* Zr2Ta3Cr [R-3m], +2.4% uniaxial strain along [1-100], other dimensions held: WC density of states within about 0.2 eV of the Fermi energy 1.541 states/eV per atom
* Fe2MnSn [P4/mmm]: optB86b-vdW density of states within about 0.4 eV of the Fermi energy 1.022 states/eV per atom, spin polarisation of the electronic states near the Fermi level -1.04 %, maximum atom-resolved spin moment 2.748 μB
* In3Ni4Pd3 [P2/m], with the lattice vectors of Ni4Cu3In3: rVV10 density of states within about 0.2 eV of the Fermi energy 0.645 states/eV per atom
* Bi2CdRb2Sr [P-4m2]: PET-OMAD-S (machine-learned potential) bulk modulus B 17 GPa
* Ir2SSeSn2 [Pc], ε_biax = +2.4% in the (010) plane: DFT (PBEsol) energy difference ΔE with respect to the unstrained lattice 18.11 meV atom⁻¹, average in-plane normal stress (+ tensile, − compressive) 6.016 GPa
* Se4SnTa [C2/m]: r2SCAN+rVV10 density 6.771 g/cm3, average nearest-neighbor distance 2.618 angstrom, a-axis lattice constant 13.85 angstrom, cell parameter along the b axis 3.677 angstrom, lattice constant c 6.753 angstrom, β (conventional cell) 118.6 degrees
* Cd5SSe5Zn [P3m1], ε_biax = -3% in the (0001) plane: DFT (r2SCAN) V/N 26.3 Å3/atom
* Al4IrNi2Pt [I4mm]: hybrid DFT (HSE06) V/N 13.0 Å3/atom
* B3Cr5 [I4/mcm]: r2SCAN+rVV10 density of states within about 0.4 eV of the Fermi energy 0.760 states/eV per atom
* GeNiPr [P63/mmc]: PET-OMat-S (machine-learned potential) (remark: doubtful: it relaxed to a cell whose proportions differ from the given one's by over 8%; without LO-TO splitting) top zone-centre optical mode 242 cm⁻¹
* Sr2NiWO6 [I4/m], -1% uniaxial strain along [001]: HSEsol calculated band gap 3.77 eV; vs experimental value: Sr2NiWO6 (I4/m): optical gap = 3.17 eV (from a Tauc plot for direct transitions, at room temperature, by diffuse reflectance, on a powder)
* SrMg5P4 [P-3m1]: PBEsol+D3(BJ) calculated minimum direct band gap 1.758 eV